{"formula": "Pb3ZrTi2O9", "sg": "P4mm", "xc": "PBE", "mean electron effective mass [electron masses]": 0.99}
{"formula": "FeCo6", "sg": "R-3m", "case": "+1.5% (0001) biaxial strain", "xc": "PBEsol", "calculated band gap [eV]": 0.00}
{"formula": "Ti8NiCu3", "sg": "P4/mmm", "xc": "PBE", "volume [Å³ per atom]": 15.3}
{"formula": "beta-BiI", "xc": "r2SCAN+D3(BJ)", "volume [Å³ per atom]": 40.9, "experiment": "volume 39.78 Å³/atom (diffraction)"}
{"formula": "MgAu2SnSe4", "sg": "C2/m", "xc": "PBE", "formation energy [eV per atom]": -0.35}
{"formula": "HfTi2V2N5", "sg": "R-3m", "xc": "PET-OMat-S (machine-learned potential)", "formation energy [eV per atom]": -1.46}
{"formula": "ordered Ta0.5Nb0.5C", "sg": "Cm", "xc": "PET-MAD-S 1.6 (machine-learned potential)", "volume [Å³ per atom]": 11.2}
{"formula": "AgGaSn", "sg": "I4mm", "case": "+2% (001) biaxial strain", "xc": "PBEsol", "lattice constant a [Å]": 3.195, "lattice constant c [Å]": 11.83, "density [g/cm³]": 8.145, "mean distance to the nearest neighbour [Å]": 2.883, "shortest distance from Ga to its first shell of neighbours [Å]": 2.790, "longest distance from Ga to its first shell of neighbours [Å]": 3.195}
{"formula": "chalcopyrite ZnSnAs2", "case": "at 6 GPa", "xc": "r2SCAN", "lowest optical phonon at the zone centre (negative if imaginary) [cm⁻¹]": 56.69}
{"formula": "InSe", "case": "2D slab", "xc": "PBE", "ionization potential [eV]": 5.95}
{"formula": "HfTiSi2O8", "sg": "Pm", "xc": "PET-MAD-S 1.6 (machine-learned potential)", "volume [Å³ per atom]": 9.6}
{"formula": "Ti3V2N5", "sg": "R-3m", "case": "[0001] axis strained uniaxially by +1%", "xc": "PBEsol", "remark": "doubtful", "density of states within about 0.2 eV of the Fermi level [states/eV per atom]": 0.499, "energy relative to the unstrained cell [meV/atom]": 1.139}
{"formula": "Ru2Co2Cu3Al7", "sg": "P4mm", "xc": "PBE", "volume [Å³ per atom]": 13.0}
{"formula": "Ca2TiMnO6", "sg": "P4/mmm", "case": "at 4 GPa", "xc": "SevenNet-l3i5 (machine-learned potential)", "remark": "not the ground state", "volume [Å³ per atom]": 11.1}
{"formula": "ZrCuPb", "sg": "P63/mmc", "case": "+1.2% (0001) biaxial strain", "xc": "PBE", "density of states within about 0.2 eV of the Fermi level [states/eV per atom]": 0.405, "energy relative to the unstrained cell [meV/atom]": 2.869, "mean in-plane stress, positive in tension [GPa]": 2.030}
{"formula": "SnSiWO6", "sg": "R3", "xc": "MS2", "remark": "doubtful: it includes the strain energy of another functional's geometry", "formation energy [eV per atom]": -2.01}
{"formula": "BaNbAg2Sb4", "sg": "P4mm", "case": "in the unit cell of BaZrAg2Sb4", "xc": "LDA", "density of states within about 0.2 eV of the Fermi level [states/eV per atom]": 0.393}
{"formula": "EuSc2Se4", "sg": "Pnma", "xc": "PBE+U", "lattice constant a [Å]": 12.25, "lattice constant b [Å]": 3.965, "lattice constant c [Å]": 14.36}
{"formula": "PbGe", "sg": "I-4m2", "xc": "r2SCAN", "volume [Å³ per atom]": 25.6}
{"formula": "CdZn2S3", "sg": "P3m1", "case": "+2.4% biaxial strain in (0001), no Poisson relaxation", "xc": "PBE", "lowest optical phonon at the zone centre (negative if imaginary) [cm⁻¹]": 47.44, "mean electronic relative permittivity": 6.163, "long-wavelength refractive index (mean over directions)": 2.482}
{"formula": "Ge2N2O", "sg": "Cmc21", "case": "+0.5% (001) biaxial strain", "xc": "PBE0@PBE", "calculated band gap [eV]": 4.95}
{"formula": "AgSn", "sg": "P-6m2", "case": "in the unit cell of AgAl", "xc": "r2SCAN", "lowest optical phonon at the zone centre (negative if imaginary) [cm⁻¹]": 97.93}
{"formula": "h-BN", "sg": "P63/mmc", "case": "[11-20] axis strained uniaxially by -2%", "xc": "GW (G0W0@PBE)", "calculated smallest direct gap [eV]": 5.223, "experiment": "BN (hexagonal (layered), P63/mmc): smallest direct gap 6.42 eV (film, 300 K, photocurrent excitation spectroscopy)"}
{"formula": "HfNi2Si2", "sg": "I4/mmm", "case": "+1% uniaxial strain along [001]", "xc": "PBEsol", "density of states within about 0.2 eV of the Fermi level [states/eV per atom]": 0.538, "energy relative to the unstrained cell [meV/atom]": 0.627, "uniaxial stress, positive in tension [GPa]": 1.685}
{"formula": "Ni8GeSi3", "sg": "Imm2", "case": "at 6 GPa", "xc": "PBEsol", "calculated band gap [eV]": 0.00}
{"formula": "α-PbO2-type SnO2", "sg": "Pbcn", "xc": "GLLB-SC", "mean electron effective mass [electron masses]": 0.23, "experiment": "SnO2 (rutile, P42/mnm): electron mass 0.24 m_e"}
{"formula": "Zn2SeS", "sg": "P3m1", "case": "-1% uniaxial strain along [11-20]", "xc": "r2SCAN+D3(BJ)-ATM", "lowest optical phonon at the zone centre (negative if imaginary) [cm⁻¹]": 46.02, "mean electronic relative permittivity": 5.841, "long-wavelength refractive index (mean over directions)": 2.417}
{"formula": "W3TaO8", "sg": "P2/m", "xc": "PBE", "mean distance from the Ta site to its 6 nearest neighbours [Å]": 2.060}
{"formula": "W3AgS3", "sg": "P63/m", "xc": "GFN1-xTB (tight binding)", "shear modulus (Hill average) [GPa]": 28.17, "Young's modulus (Hill average) [GPa]": 77.52, "elastic constant C11 [GPa]": 103.5, "elastic constant C12 [GPa]": 78.68, "elastic constant C13 [GPa]": 62.75, "elastic constant C33 [GPa]": 455.2}
{"formula": "CrNb3S6", "sg": "P6322", "case": "magnetic ordering: ferromagnetic", "xc": "SCAN", "net magnetic moment [μB per atom]": 0.30, "experiment": "CrNb3S6 (sqrt3 x sqrt3 Cr-intercalated 2H-NbS2, P6322): saturation moment per atom 0.268 μB (single crystal, 2 K, M(H) magnetometry)"}
{"formula": "Bi2SeTe2", "case": "2D slab", "xc": "PBE", "mean in-plane Young's modulus of the sheet [N/m]": 59.69}
{"formula": "Pb2SnTiO6", "sg": "Pmm2", "xc": "r2SCAN+rVV10", "mean electron effective mass [electron masses]": 0.78}